Simulation summary

compound	space group	system	functional	result	experimental value
Ta3AlC2 MAX phase	-	-	MS2	D(E) averaged from about 0.4 eV below to about 0.4 eV above E_F 0.185 states/eV per atom	-
ilmenite-type ZnSiO3	R-3	-	DFT (PBE)	compression modulus 181 GPa	bulk modulus 216 GPa (powder, static compression to 12 GPa)
CdSe	-	(10-10) film, about 11 Å thick	r2SCAN meta-GGA	calculated electronic band gap 1.63 eV	-
Sc3NSe3	P-62m	-	DFT-LDA	D(E) averaged from about 0.4 eV below to about 0.4 eV above E_F 0.104 states/eV per atom	-